First-principles data

At the PBEsol+U+V (U and V by linear response) level, CuNi(TeO$_{3}$)$_{2}$ (P2$_{1}$/c) (element: Cu) shows a PBEsol+U+V band gap of 2.37 eV. At the DFT (r2SCAN) level, a TaIr(211) slab (Pm$\bar{3}$m) shows a surface energy per unit area of 0.64 J/m2. According to DFT (r2SCAN), TiBeGe (P6$_{3}$/mmc) has a net spin moment of 0.00 μB/atom. At the r2SCAN+D4 level, (C$_{3}$NSCl$_{3}$)$_{2}$(Cl$_{2}$) (P$\bar{1}$) shows a calculated bandgap of 3.08 eV. According to DFT (r2SCAN), Cu(OH)F (P2$_{1}$/c) has a cell volume per atom of 9.0 Å³/atom. Experiment gives it a volume of 9.87 Å³/atom (diffraction). At the r2SCAN+U level, MnHAsO$_{3}$ (C2/m) shows a maximum local moment m$_{max}$ of 4.17 Bohr magnetons, a magnetic polarization J of 0.00 T and an E(lowest non-FM order) − E(FM) of -47 meV per magnetic atom. At the DFT-PBE level, ReMn$_{2}$ (Fd$\bar{3}$m) shows a bulk modulus B$_{0}$ of 327 GPa. At the r2SCANh level, ZnGaBS$_{4}$ (P222) shows a calculated minimum direct band gap of 3.14 eV, a volumetric mass density of 3.58 g/cm^3 and a decomposition energy (negative if stable) of 77 meV atom⁻¹. According to DFT (r2SCAN), CoNi$_{2}$H$_{2}$ (Immm) has a heat of formation of 0.06 eV atom⁻¹. According to DFT (r2SCAN), MgNi$_{2}$GaH (P4/mmm) has a volumetric mass density of 6.59 g/cm^3, a decomposition energy (negative if stable) of 28 meV atom⁻¹, a crystal binding energy relative to isolated atoms of 3.55 eV atom⁻¹ and a DOS(E$_{F}$) of 0.30 per eV per atom. At the DFT (r2SCAN) level, MnBe (Pm-3m) shows a cell volume per atom of 10.1 Å³/atom. At the r2SCAN+U fit to orders, mean field level, Rb3Co2O5 (C2/m) (transition: Néel) shows a MFA antiferromagnetic transition temperature T_N by energy-mapping analysis of 1215 K. According to DFT (r2SCAN), UCo$_{2}$Si$_{2}$ (I4/mmm) has a net spin moment of 0.07 μB/atom. According to hybrid DFT (HSE06), rhombohedral YOCl has a calculated minimum direct band gap of 6.28 eV. According to DFT-PBE, EuCrN$_{3}$ (Pm$\bar{3}$m) has a modulus of rigidity (G) of 81 GPa and a modulus of elasticity in tension of 214 GPa. According to DFT (r2SCAN), Na$_{2}$CoI$_{4}$ (I$\bar{4}$2m) has a volumetric mass density of 3.23 g/cm^3, a decomposition energy (negative if stable) of 51 meV atom⁻¹ and a crystal binding energy relative to isolated atoms of 2.62 eV atom⁻¹. At the DFT (r2SCAN) level, Ga2Te3 (Cc) shows a modulus of rigidity (G) of 18 GPa and a modulus of elasticity in tension of 45 GPa. According to r2SCAN+U+rVV10, MnCl$_{2}$ (Pnnm) has a heat of formation of -1.63 eV atom⁻¹. Measurements on MnCl2 (R-3m) find a formation enthalpy of -112.3 kcal/mol (298 K). According to G0W0@r2SCAN, before the exciton, Na$_{7}$NbSiSe$_{8}$ (P$\bar{4}$) has a calculated fundamental gap from G0W0 without electron–hole interaction of 3.33 eV. According to DFT-PBE, Li$_{2}$BaMg$_{2}$Si$_{2}$ (R$\bar{3}$m) has a net spin moment of 0.00 μB/atom. At the r2SCAN+U+rVV10 level, Li$_{2}$MnCl$_{4}$ (Imma) shows a volumetric mass density of 2.48 g/cm^3 and a decomposition energy (negative if stable) of -1 meV atom⁻¹. According to DFT (r2SCAN), TmPtIn (P$\bar{6}$2m) (remark: 4f moments left out) has a net spin moment of 0.00 μB/atom. According to r2SCAN+rVV10, Cu$_{4}$TiSe$_{4}$ (I$\bar{4}$2m) has a modulus of rigidity (G) of 32.6 GPa and a modulus of elasticity in tension of 85.3 GPa. At the DFT (r2SCAN) level, Be$_{2}$NbSi$_{2}$N$_{5}$ (P3m1) shows a net spin moment of 0.00 μB/atom. At the DFT (r2SCAN) level, ZnFe$_{2}$O$_{4}$ (R3m) shows a heat of formation of -1.64 eV atom⁻¹. Experimentally, ZnFe2O4 (franklinite, Fd-3m) has a formation enthalpy of -1188.1 kJ/mol, or -1.7591 eV/atom (298.15 K). According to r2SCAN+rVV10, Pb2CdWO6 (Cm) has a heat of formation of -1.77 eV atom⁻¹. At the hybrid DFT (HSE06) level, Li$_{4}$Si$_{3}$O$_{8}$ (P$\bar{4}$) shows a calculated bandgap of 7.04 eV. According to r2SCAN+U, MnCrCl$_{4}$ (P2$_{1}$2$_{1}$2) has a calculated minimum direct band gap of 1.63 eV. At the DFT (r2SCAN) level, La4Cu4O9 (R3m) shows a calculated minimum direct band gap of 0.84 eV. At the hybrid DFT (HSE06) level, Cu2B2S3 (Cmcm) shows a calculated bandgap of 1.49 eV. According to DFT (r2SCAN), Pd$_{2}$ClF$_{3}$ (Pmn2$_{1}$) has a volumetric mass density of 5.46 g/cm^3 and a crystal binding energy relative to isolated atoms of 3.21 eV atom⁻¹. According to r2SCAN+rVV10, NaAg2SbS3 (Cc) has a cell volume per atom of 22.4 Å³/atom.